CaRhO6Br (P312), +2.4% biaxial strain in the (0001) plane, other dimensions held by M11-L -> computed smallest valence-to-conduction band gap at the same k-point 1.825 eV
Co₄P₄Se₃S (R3, no. 146), +1% biaxial strain in the (11-20) plane by r2SCAN -> computed smallest valence-to-conduction band gap at the same k-point 1.394 eV
Aurivillius-phase BaBi₂Ta₂O₉ (I4/mmm, no. 139) by MN15-L -> computed smallest valence-to-conduction band gap at the same k-point 3.196 eV
MgAl2HfO6 (R3) by HSE06 -> computed smallest valence-to-conduction band gap at the same k-point 7.079 eV, directionally averaged hole effective mass (harmonic mean) 1.076 m₀
SbInF₆ (R3̄, no. 148) by sX-LDA (remark: doubtful: it relaxed to a cell whose proportions differ from the given one's by over 8%) -> computed smallest valence-to-conduction band gap at the same k-point 4.525 eV, directionally averaged hole effective mass (harmonic mean) 1.039 m₀
MgZn4STe4 (I-4m2) by HSE06 -> computed smallest valence-to-conduction band gap at the same k-point 2.222 eV
Hf3Si4C7 (R3m) by HSE06 -> computed smallest valence-to-conduction band gap at the same k-point 1.751 eV
Li5AsO5 (C2/m) by r2SCAN -> computed smallest valence-to-conduction band gap at the same k-point 3.802 eV
NaLiTiTeO6 (R3) by BEEF-vdW -> computed smallest valence-to-conduction band gap at the same k-point 2.805 eV
Cl (P2₁/c, no. 14) by HSE06+D3(BJ) -> computed smallest valence-to-conduction band gap at the same k-point 3.606 eV
GeBr₄ (I4̄2m, no. 121) by mTASK -> computed smallest valence-to-conduction band gap at the same k-point 4.600 eV
C₁₀H₈N₃O₆V (C2, no. 5) by RS-DDH -> computed smallest valence-to-conduction band gap at the same k-point 5.528 eV
CdZn3O4 (P-4m2), -2.25% biaxial strain in the (001) plane by rSCAN -> computed smallest valence-to-conduction band gap at the same k-point 0.603 eV [observed: CdZn3O4 (alloy, P63mc): band gap 2.46 eV (film, near-band-edge luminescence)]
zirconium molybdenum oxide ZrMo₂O₈ (P3̄m1, no. 164) by r2SCAN0 -> computed smallest valence-to-conduction band gap at the same k-point 5.668 eV
Ag₃SO₄F (P4̄3m, no. 215) by HLE17 -> computed smallest valence-to-conduction band gap at the same k-point 3.819 eV
Cs₃SO₄H (P4̄3m, no. 215), +1% uniaxial strain along [111] by HSE06 -> computed smallest valence-to-conduction band gap at the same k-point 4.096 eV, directionally averaged hole effective mass (harmonic mean) 0.571 m₀, strain energy E_s 0.116 meV atom⁻¹, uniaxial normal stress (compression negative) 0.251 GPa
Cd3MgS2Se2 (Cmmm), +1% uniaxial strain along [010], other dimensions held by HSE06 -> computed smallest valence-to-conduction band gap at the same k-point 0.542 eV
C₄H₅N₃O₅ (P1̄, no. 2), +1.5% biaxial strain in the (001) plane, other dimensions held by HSE06+D3 -> computed smallest valence-to-conduction band gap at the same k-point 3.837 eV
H₈TiP₂F₆ (P3̄m1, no. 164) by HSE06+D3 -> computed smallest valence-to-conduction band gap at the same k-point 7.176 eV
Na₂ZnSiSe₄ (I4̄, no. 82) by AM05 -> computed smallest valence-to-conduction band gap at the same k-point 2.331 eV
YAuOS (Cmme, no. 67), +2% biaxial strain in the (001) plane by r2SCAN -> computed smallest valence-to-conduction band gap at the same k-point 0.851 eV
Sr2GeO2Te2 (C2/m) by r2SCAN -> computed smallest valence-to-conduction band gap at the same k-point 0.991 eV
Li₂CaPH (Cmcm, no. 63) by HSE06 -> computed smallest valence-to-conduction band gap at the same k-point 2.411 eV
NaLiCa2I6 (R3) by vdW-DF2 -> computed smallest valence-to-conduction band gap at the same k-point 3.945 eV
ZnSe (P42/mnm) by HSE06 -> computed smallest valence-to-conduction band gap at the same k-point 2.561 eV [observed: ZnSe (zincblende, F-43m): band gap 2.7 eV (298 K)]
Sn₂SeTe (Pmn2₁, no. 31) by GW (G0W0 from HSE06) -> computed smallest valence-to-conduction band gap at the same k-point 1.193 eV
lead zirconium titanium oxide Pb₂ZrTiO₆ (P4/mmm, no. 123) by GW (G0W0 from r2SCAN) -> computed smallest valence-to-conduction band gap at the same k-point 2.944 eV, median optical excitation energy 7.169 eV
Ag₄In₄Se₅S₃ (P1, no. 1), -2% biaxial strain in the (001) plane by evGW0@PBEsol -> computed smallest valence-to-conduction band gap at the same k-point 0.882 eV
Lu2S3 (R-3m) by PBEsol -> computed smallest valence-to-conduction band gap at the same k-point 2.467 eV
platinum sulfide PtS (P4₂/m, no. 84) by sX-LDA -> computed smallest valence-to-conduction band gap at the same k-point 1.271 eV [observed: PtS (tetragonal, B17, P42/mmc): band gap 0.64 eV (polycrystal, thermal gap, p-type)]
Ag₂SnSiTe₄ (P1, no. 1) by HSE06 -> computed smallest valence-to-conduction band gap at the same k-point 0.737 eV
ilmenite-type ZnTiO3 (R-3) by PBEsol -> computed smallest valence-to-conduction band gap at the same k-point 3.053 eV [observed: band gap 3.1 eV]